DFT-r2SCAN gives Bi6FeNb3O18 [P1] a maximum local magnetic moment of 3.75 μB, a μ_0M of 0.00 T and an energy advantage of parallel spin alignment over the best alternative arrangement of -6 meV per magnetic atom.
DFT-HSE06 gives Ba2MnRuO6 [C2/m] a maximum local magnetic moment of 3.25 μB, a μ_0M of 0.00 T and an energy advantage of parallel spin alignment over the best alternative arrangement of -120 meV per magnetic atom.
r2SCAN+rVV10 gives Cu2MnTe2 [P2/c] a maximum local magnetic moment of 4.26 μB and a μ_0M of 0.00 T.
r2SCAN+rVV10 gives La5V3O7S6 [Pmmn] (remark: the magnetic order is undecided) a maximum local magnetic moment of 1.09 μB, a μ_0M of 0.13 T and an energy advantage of parallel spin alignment over the best alternative arrangement of 0.0 meV per magnetic atom.
r2SCAN+U gives KFeMo2O8 [C2/c] a maximum local magnetic moment of 4.04 μB, a μ_0M of 0.00 T and an energy advantage of parallel spin alignment over the best alternative arrangement of -1 meV per magnetic atom.
r2SCAN+U predicts that eta-trimanganese dinitride has a maximum local magnetic moment of 3.77 μB, a μ_0M of 0.00 T, an absolute DOS spin polarization at E_F of 0.00 % and an energy advantage of parallel spin alignment over the best alternative arrangement of -249 meV per magnetic atom. As measured, it has an ordered moment of 3.4 μB (for Mn, 11 K, neutron powder diffraction).
DFT-HSE06 gives Nb8Mo7SbO32 [Fmm2] (remark: the magnetic order is undecided) a maximum local magnetic moment of 1.64 μB and an energy advantage of parallel spin alignment over the best alternative arrangement of -177 meV per magnetic atom.
DFT-r2SCAN gives 6H-perovskite Ba3MgIr2O9 (remark: the magnetic order is undecided) a maximum local magnetic moment of 0.79 μB, a μ_0M of 0.23 T and an absolute DOS spin polarization at E_F of 99 %.
DFT-HSE06 gives LaGdO2 [R-3m] (remark: the magnetic order is undecided) a maximum local magnetic moment of 6.90 μB, a μ_0M of 0.00 T and an energy advantage of parallel spin alignment over the best alternative arrangement of -6 meV per magnetic atom.
DFT-r2SCAN gives GdPdIn [P-62m] a maximum local magnetic moment of 7.14 μB, a μ_0M of 1.31 T, an absolute DOS spin polarization at E_F of 11 % and an energy advantage of parallel spin alignment over the best alternative arrangement of 7 meV per magnetic atom.
DFT-r2SCAN gives Mn7GaN [P4mm] (remark: the magnetic order is undecided) a maximum local magnetic moment of 3.84 μB, a μ_0M of 0.32 T and an absolute DOS spin polarization at E_F of 3 %.
DFT-r2SCAN predicts that Co2O(AsO4) [I41/amd] has a maximum local magnetic moment of 2.68 μB, a μ_0M of 0.00 T, an absolute DOS spin polarization at E_F of 0.00 % and an energy advantage of parallel spin alignment over the best alternative arrangement of -102 meV per magnetic atom.
DFT-r2SCAN gives RbMn4O8 [C2/m] a maximum local magnetic moment of 2.72 μB, a μ_0M of 0.00 T, an absolute DOS spin polarization at E_F of 0.00 % and an energy advantage of parallel spin alignment over the best alternative arrangement of -9 meV per magnetic atom.
DFT-r2SCAN predicts that Fe2Co5Al [Pbam] has a maximum local magnetic moment of 2.97 μB, a μ_0M of 1.78 T, an absolute DOS spin polarization at E_F of 46 % and an energy advantage of parallel spin alignment over the best alternative arrangement of 140 meV per magnetic atom.
DFT-PBEsol gives quadruple perovskite LaCu3Ru4O12 (remark: the magnetic order is undecided) a maximum local magnetic moment of 0.21 μB, a μ_0M of 0.09 T, an absolute DOS spin polarization at E_F of 7 % and an energy advantage of parallel spin alignment over the best alternative arrangement of 1 meV per magnetic atom.
r2SCAN0 gives Sr24Hf5MoO36 [P-3] (remark: the magnetic order is undecided) a maximum local magnetic moment of 1.06 μB and a μ_0M of 0.02 T.